Calculated properties

Formula; Space group; System; Functional; V/N [Å3/atom]; experiment
Mo5Sc; C2/m, #12; biaxially strained by +0.75% in the (001) plane; r2SCAN meta-GGA; 16; -
GeGaSbSe; P3m1, #156; -; rev-vdW-DF2; 27; -
Be2MgN2; P-3m1, #164; -; HSE06 hybrid DFT; 8; volume = 7.70 Å³/atom (diffraction)
montroydite (HgO); -; -; optB88-vdW; 17; volume = 16.07 Å³/atom (diffraction)
TaFeO4; I-4m2, #119; -; HSE06 hybrid DFT; 12; -
ordered MgSiAs1.5P0.5; C2, #5; -; DFT (PBEsol); 23; -
ordered Rb0.5K0.5LiSe; P4mm, #99; biaxially strained by -1.5% in the (110) plane; MS1; 25; -
HgPb4S3Se2; R3m, #160; -; DFT (PBEsol); 26; -